DFT results

| Crystal | Space group | Method | Bulk modulus B0 [GPa] | observed |
|---|---|---|---|---|
| B20 NiSi | P2₁3, cubic | PBEsol | 200 | bulk modulus = 161 GPa (powder, diamond anvil cell XRD at room temperature) |
| cubic KBaF₃ | Pm-3m, cubic | PET-MAD-S 1.6 (machine-learned potential) | 48 | - |
| wurtzite BeSe | - | PBEsol+D3 | 82 | BeSe (zinc blende (B3), F-43m): bulk modulus = 92.2 GPa (powder, 300 K) |
| rock-salt HfN | Fm-3m, cubic | LDA | 305 | bulk modulus = 260 GPa |